Computed values

compound  symmetry  case  functional  volume [Å³/atom]  experiment
NbO2  No. 141  -1% biaxial strain parallel to (001)  RPBE  12.1  unstrained NbO2 (I41/a): volume = 11.72 Å³/atom (diffraction)